Computed values

When WPb2O5 (C2/m) is measured, the band gap is 3.9 eV (powder, UV/Vis reflectance absorption edge). When WPb₂O₅ (Cc, No. 9) is calculated with r²SCAN, the computed energy gap is 2.87 eV.
When LiSrO₆ (Pm3̄, No. 200) is calculated with PBE, the E_f is -0.93 eV atom⁻¹.
When Sn₃CdAu (R3̄m, No. 166) is calculated with r²SCAN, the E_f is -0.07 eV atom⁻¹.
When MnNa₂SO₄F₂ (P1̄, No. 2) is calculated with the learned potential PET-OMATPES, at its own relaxed structure and not DFT's, the MLIP-relaxed volume is 12.47 Å³/atom, the formation energy from a machine learning potential at its own optimized geometries is -2.258 eV atom⁻¹ and the machine-learned force field energy above the hull of competing phases at MLFF-optimised geometries is 5 meV atom⁻¹.
When SrB₃O₅Cl (P4̄2₁m, No. 113) is calculated with r²SCAN, the average volume per atom is 13.1 Å³/atom.
When Pd₂CuNa₆O₆ (C2/m, No. 12) is calculated with r²SCAN, the density is 4.25 g/cm3, the E_compound − E_competing phases is -2 meV atom⁻¹ and the atomization energy per atom is 3.61 eV atom⁻¹.
When Sn₃Cu₃Sc₂ (P6₃/mcm, No. 193) (treated as non-magnetic) is calculated with r²SCAN, the E_f is -0.28 eV atom⁻¹.
When K2Al2Si3O10·2H2O (Fdd2) is calculated with DD-r2SCANH, the computed energy gap is 9.68 eV.